Computed values

| compound | symmetry | system | functional | thermodynamic driving force for aqueous decomposition at pH 7 and a potential of 1.23 V [eV atom⁻¹] | dissolved plus gaseous atom fraction on an O- and H-free basis (pH = 7, E = 1.23 V) [%] | PBR based on oxygen-containing solid products (pH 7, 1.23 V) |
|---|---|---|---|---|---|---|
| delafossite copper scandium oxide | R-3m, No. 166 | pH: 7 | a Pourbaix diagram (r2SCAN, with tabulated energies of ions and oxides) | 0.15 | 0.00 | 1.0 |